DFT results

Ge1 O8 Sn3 [No. 121]
functional: DFT-PBEsol
volumetric mass density: 7.088 g/cm3
average nearest-neighbor distance ⟨d_NN⟩: 1.938 angstrom
unit-cell parameter a: 4.953 angstrom
c: 10.63 angstrom
average distance from the Sn site to its first coordination shell: 2.106 angstrom

In4Sb3P [P-43m], +1.5% uniaxial strain along [110]
functional: DFT (LDA)
volumetric mass density: 5.667 g/cm3
average nearest-neighbor distance ⟨d_NN⟩: 2.659 angstrom
minimum first-shell coordination distance d_min of Sb: 2.776 angstrom
longest Sb bond length in the first coordination shell: 2.788 angstrom
mean transverse normal strain: -0.453 %

Cs4P2S5 [Cm]
functional: DFT-PBEsol
volumetric mass density: 3.194 g/cm3
average nearest-neighbor distance ⟨d_NN⟩: 2.581 angstrom
unit-cell parameter a: 11.49 angstrom
unit-cell edge length b: 7.717 angstrom
c: 9.094 angstrom
angle β between the conventional lattice vectors a and c: 103.7 °

moissanite-6H (SiC), started as P63mc (form 1)
functional: rev-vdW-DF2
volumetric mass density: 3.187 g/cm3
average nearest-neighbor distance ⟨d_NN⟩: 1.892 angstrom
unit-cell parameter a: 3.090 angstrom
c: 15.16 angstrom
minimum pair distance r_min around Si sites: 1.891 angstrom
experimental value: density 3.2 g/cm³ (α (6H)), a = 3.08, c = 15.1 Å (6H, 300 K)

SnCu3Hf4O12 [Im-3]
functional: DFT-PBEsol
volumetric mass density: 8.764 g/cm3
average nearest-neighbor distance ⟨d_NN⟩: 2.032 angstrom
unit-cell parameter a: 7.723 angstrom
average Cu-site bond length (4 nearest neighbors): 1.972 angstrom

Ti [No. 229]
functional: DFT-PBEsol
volumetric mass density: 4.815 g/cm3
average nearest-neighbor distance ⟨d_NN⟩: 2.778 angstrom
unit-cell parameter a: 3.208 angstrom
average Ti-site bond length (8 nearest neighbors): 2.778 angstrom
experimental value: density 4.32 g/cm³ (β, high-temperature phase, measurement temperature unclear), a = 3.307 Å (beta, bcc (W type), above 900 C)

sphalerite-type CdTe, +0.75% biaxial strain in the (001) plane
functional: DFT-r2SCAN
volumetric mass density: 5.625 g/cm3
average nearest-neighbor distance ⟨d_NN⟩: 2.844 angstrom
minimum first-shell coordination distance d_min of Te: 2.844 angstrom
longest Te bond length in the first coordination shell: 2.844 angstrom
(001) out-of-plane strain: -1.027 %
experimental value: unstrained CdTe (F-43m): density 5.8 g/cm³ (approximate, rounded value)

cubic NiO, -1% biaxial strain in the (110) plane
functional: DFT-PBE
volumetric mass density: 6.691 g/cm3
average nearest-neighbor distance ⟨d_NN⟩: 2.086 angstrom
minimum first-shell coordination distance d_min of O: 2.086 angstrom
longest O bond length in the first coordination shell: 2.108 angstrom
(110) out-of-plane strain: 1.135 %
experimental value: unstrained NiO (Fm-3m): density 6.79 g/cm³ (298 K)

HfZrVO6 [P3m1]
functional: DFT-PBE
volumetric mass density: 7.399 g/cm3
average nearest-neighbor distance ⟨d_NN⟩: 2.119 angstrom
unit-cell parameter a: 3.547 angstrom
c: 8.583 angstrom
average V-site bond length (8 nearest neighbors): 2.103 angstrom

C1 Ga2 O1 [No. 166]
functional: DFT-PBEsol
volumetric mass density: 6.810 g/cm3
average nearest-neighbor distance ⟨d_NN⟩: 2.132 angstrom
unit-cell parameter a: 3.080 angstrom
c: 14.91 angstrom
average Ga-site bond length (6 nearest neighbors): 2.172 angstrom

C1 Li1 [No. 225]
functional: DFT-PBEsol
volumetric mass density: 1.691 g/cm3
experimental value: C1 Li1 (orthorhombic, Immm): density 1.3 g/cm³

cubic perovskite SrZrO3
functional: DFT-PBEsol
volumetric mass density: 5.354 g/cm3
unit-cell parameter a: 4.128 angstrom
experimental value: density 5.48 g/cm³ (cubic, theoretical density), a = 4.154 Å (cubic perovskite, high-temperature phase, stable above 1360 K)

Sn3C6Si [R3m]
functional: DFT-PBEsol
volumetric mass density: 5.728 g/cm3
average nearest-neighbor distance ⟨d_NN⟩: 1.871 angstrom
unit-cell parameter a: 3.063 angstrom
c: 48.83 angstrom
average C-site bond length (4 nearest neighbors): 1.912 angstrom

AuCu3-type ScIn3
functional: DFT-PBEsol
volumetric mass density: 7.320 g/cm3
average nearest-neighbor distance ⟨d_NN⟩: 3.149 angstrom
unit-cell parameter a: 4.454 angstrom
average Sc-site bond length (12 nearest neighbors): 3.149 angstrom
experimental value: a = 4.46 Å (diffraction)

Mg6 S1 Te5 [No. 8]
functional: DFT-PBE
volumetric mass density: 3.498 g/cm3
average nearest-neighbor distance ⟨d_NN⟩: 2.698 angstrom
unit-cell parameter a: 16.61 angstrom
unit-cell edge length b: 4.510 angstrom
c: 10.71 angstrom
angle β between the conventional lattice vectors a and c: 105.2 °

Ga1 Na1 Te2 [No. 122]
functional: DFT-PBEsol
volumetric mass density: 4.365 g/cm3
average nearest-neighbor distance ⟨d_NN⟩: 2.737 angstrom
unit-cell parameter a: 7.176 angstrom
c: 10.28 angstrom
average Na-site bond length (4 nearest neighbors): 3.107 angstrom